First-principles data

- chalcopyrite magnesium silicon nitride: HISS computed direct gap Eg,dir 5.703 eV [experiment: MgSiN2 (Pna21): smallest direct gap 6.35 eV (film, optical transmittance)]